DFT results

Within HSE, FeTeO3F(001) [P2_1/c] (6.2 Å slab) (remark: not the ground state) is found to have an electron affinity of 3.63 eV. A neutral Li antisite on the La site (Li_{La}) in double perovskite RuLa2LiO6 (40-atom simulation cell) was studied in r²SCAN (remark: not the ground state), where its net spin moment of the cell equals 10 μB and its largest spin moment on one atom equals 1.626 μB. Within r²SCAN+SOC, Mo15W [Cmmm] is found to have a density of states within about 0.4 eV of the Fermi level of 0.593 states/eV per atom. Within r²SCAN, Co at the Ga position (Co_{Ga}) in GaZn3O4 [I-42m] (1/4 substitution) is found to have a substitution energy of 0.30 eV. Within GGA-PBEsol, NbTa2SiC4 [P3m1] is found to have a lowest optical phonon at the zone centre (negative if imaginary) of 69.34 cm⁻¹. Within vdW-DF2, a (001) slab of Ta3Hf2 (parent-cubic {433} orientation, thickness of about 9 Å, with replacement of the outermost hafnium by zirconium) is found to have a work function of 3.07 eV. Within optB88-vdW, the (110) surface of Heusler ScPd2Sn [Fm-3m] (4.6 Å film) is found to have a calculated band gap of 0.00 eV. Experiment gives bulk ScPd2Sn (Fm-3m) a band gap of 0 eV (a metal, no gap). AgPd2Sb(110) [Fm-3m] (9.1 Å slab) was studied in r²SCAN, where its calculated band gap equals 0.00 eV. MoZr2HfC4(11-20) [R3m] (6.5 Å slab) was studied in r²SCAN, where its surface energy equals 3.08 J/m2. Within r²SCAN, GaIn5P6(100) [C2] (18.5 Å slab) is found to have a surface energy of 0.73 J/m2. Cu at the Ag position (Cu_{Ag}) in chalcopyrite InAgS2 [I-42d] (1/8 substitution) was studied in r²SCAN, where its lattice constant a equals 5.834 Å, its lattice constant c equals 11.36 Å, its mean distance from the doped site to its 4 nearest neighbours equals 2.347 Å and its change in volume per atom equals -1.896 %. Within HISS, AlInScN3 [C2/c] is found to have a calculated smallest direct gap of 3.738 eV and a hole mass (harmonic mean over directions) of 0.581 m_e. Within r²SCAN+rVV10, a two-dimensional structure of RhAg2Br6 [P-31m] (1 ML) is found to have a work function of 6.49 eV. MoNbS2Se2 [Cm] was studied in HSE06+D3(BJ), where its calculated band gap equals 0.00 eV. Within rVV10, ZnSr2O2I2 [I4/mmm] (remark: without LO-TO splitting) is found to have a highest zone-center phonon of 431 cm-1. BaCuSF [P4/nmm] was studied in r²SCAN+D4+SOC (remark: doubtful: it includes the strain energy of another functional's geometry), where its formation energy equals -2.32 eV/atom. Within HSE, a neutral F vacancy (4-fold site) in KGeF3 [P21/m] (30-atom cell, from the pure elements) (remark: doubtful: it includes the strain energy of another functional's geometry) is found to have a formation energy of 5.13 eV. Pb4SeTeS2 [Cmmm] was studied in r²SCAN, where its mean distance from S to its 6 nearest neighbours equals 3.092 Å. Within r²SCAN, Au8Ni [I4/mmm] (remark: doubtful: it includes the strain energy of another functional's geometry) is found to have a formation energy of 0.07 eV/atom. The (010) surface of Ag2SnSe3 [Fdd2] (19.2 Å film) was studied in r²SCAN, where its ionization potential equals 5.59 eV. Within HSE, a (100) slab of PdTi (approximately 11 Å thick, with Ni on the outermost Pd sites) is found to have a calculated band gap of 0.00 eV. Within MACE-MPA-0 (machine-learned potential), Zr5NO2 [C2/c] (remark: without LO-TO splitting) is found to have a highest zone-center phonon of 464 cm-1. Within GGA-PBEsol, Ga at the In position (Ga_{In}) (site 2 of 2) in InBP2 [R3m] (1/8 substitution) is found to have a density of states within about 0.4 eV of the Fermi level of 0.124 states/eV per atom. Within vdW-DF3-opt1, beta-HfSrS3 (remark: doubtful: it includes the strain energy of another functional's geometry) is found to have a formation energy of -2.02 eV/atom. Within HSE, a (001) slab of ZnZr2Mg2 (about 10 Å thick, orientation given in the ordered crystal's axes, with indium in place of the outermost magnesium) is found to have a calculated band gap of 0.00 eV. Within r²SCAN, the (11-20) surface of Sc4NiCu2Ga [R-3m] (11.4 Å film) is found to have a surface energy of 1.39 J/m2. Within r²SCAN, the (001) surface of ScZr4N4 [I4/m] (9.1 Å film) is found to have a surface energy of 1.55 J/m2. Within HSE, Pd5Se(010) [C2/m] (6.5 Å slab) is found to have a calculated band gap of 0.00 eV. Mg2CaAsSb(11-20) [P3m1] (13.5 Å slab) was studied in HSE, where its calculated band gap equals 1.68 eV. Within PBEsol+DMFT, full-Heusler Co2FeGe is found to have a largest lasting moment of a d shell in the paramagnet of 2.574 μB and a largest instantaneous moment of a d shell of 2.761 μB. Within HSE12, CsC2N5(001) [C2/c] (12.0 Å slab) is found to have a calculated band gap of 6.10 eV. Cu2GeSe3 [Cmc2_1] was studied in MACE-MPA-0 (machine-learned potential), where its volume equals 22.3 Å³/atom. Measurements on Cu2GeSe3 (Cc) find a volume of 21.48 Å³/atom (293 K, diffraction).